Computed values

Compound; Space group; Case; Functional; Remark; Result; experiment
Z phase (NbCrN); -; -1.5% biaxial strain in the (001) plane; DFT (PBE); -; "cell parameter a 2.979 Å; c-axis length 7.431 Å; crystallographic density Dx 8.003 g cm⁻³; avg. NN distance rNN 2.074 Å; shortest N–neighbor distance in the first coordination shell 2.048 Å; distance from nitrogen to the furthest atom in its first coordination sphere 2.347 Å"; unstrained NbCrN (P4/nmm): a = 3.029, c = 7.36 Å (powder X-ray diffraction)
ordered In0.5Ga0.5S0.125Se0.875; P3m1; -; r²SCAN+rVV10; -; calculated Eg (direct) 0.931 eV; -
cobalt hafnium oxide (Co2HfO4); P4_1; -; PBE+U; -; net spin moment 0.00 Bohr magnetons per atom; -
Ge5Si7; Cm; -; GFN1-xTB (tight binding); -; volume per atom 22.9 Å³ per atom; -
scandium aluminum oxide (ScAlO3); R32; -2% biaxial strain in the (0001) plane; rigid-ion Morse (force field); -; "strain energy per atom 11.60 meV per atom; half-trace of the in-plane stress tensor (compression negative) -9.397 GPa"; -
IrRhAl6 intermetallic; P-6m2; on the lattice of IrRhCu6; DFT (PBEsol); -; average DOS within approximately ±0.2 eV of the Fermi level 0.243 states/eV per atom; -
zinc telluride (ZnTe); P3m1; -; revPBE; -; direction-averaged hole mass mh (harmonic mean) 0.211 mₑ; ZnTe (F-43m): hole mass 0.6 m_e (300 K)
NbN; P63mc; -; DFT (PBE); -; volume per atom 13.2 Å³ per atom; NbN (Fm-3m): volume 10.57 Å³/atom (diffraction)
ordered CdSe0.5S0.5; P-4m2; -; Stillinger-Weber (force field); -; volume per atom 26.2 Å³ per atom; -
yttrium scandium nitride (YSc2N3); P-3m1; -; PET-OMat-S (machine-learned potential); -; formation energy -1.86 eV/atom; -
ordered SnS0.25Se0.75; Pm; -; DFT-LDA; -; electron effective mass m* 0.18 mₑ; -
platinum oxide (PtO2); -; two-dimensional (2D) nanosheet; MACE-MPA-0 (machine-learned potential); -; average in-plane Young's modulus of the sheet 115.6 N/m; -
Mg2Zn2S3Se; P3m1; -; DFT (PBEsol); -; electron effective mass m* 0.19 mₑ; -
SrZnOTe; Cmcm; -; DFT (PBEsol); -; electron effective mass m* 0.29 mₑ; -
SrGaSO2; P4/mmm; on the lattice of SrFeSO2; DFT (PBE); -; average DOS within approximately ±0.2 eV of the Fermi level 0.949 states/eV per atom; -
barium aluminum hafnium oxide (BaAl2HfO6); P4/mmm; at 20 GPa; PET-MAD-S 1.6 (machine-learned potential); -; minimum optical phonon frequency ω_min at the Γ point (imaginary modes negative) -217.3 cm⁻¹; -
LiAg3 intermetallic; I4/mmm; +0.5% biaxial strain in the (001) plane; DFT (PBEsol); -; volume per atom 16.1 Å³ per atom; -
ordered MnSb0.75As0.25; P-6m2; -; MACE-MPA-0 (machine-learned potential); doubtful: it relaxed to a cell whose proportions differ from the given one's by over 8%; volume per atom 19.2 Å³ per atom; -
L1₁-ordered PtCu; -; -; SCAN; doubtful; average DOS within approximately ±0.2 eV of the Fermi level 0.388 states/eV per atom; -
ordered Mg2Ge0.5Si0.5O4; P3m1; +0.8% uniaxial strain along [0001]; rigid-ion Morse (force field); -; volume per atom 11.1 Å³ per atom; -
HfZrO3Te; Pmm2; -; DFT (PBE); doubtful: it relaxed to a cell whose proportions differ from the given one's by over 8%; electron effective mass m* 0.70 mₑ; -
In4CN3; Pm-3m; on the lattice of Hf4CN3; DFT (PBEsol); -; calculated band gap 0.00 eV; -
ordered In0.5GaAl0.5Se3; Cm; -; DFT (PBEsol); -; direction-averaged hole mass mh (harmonic mean) 0.862 mₑ; -
lead zinc sulfide (PbZn4S5); R3m; -; PW91; -; electron effective mass m* 0.97 mₑ; -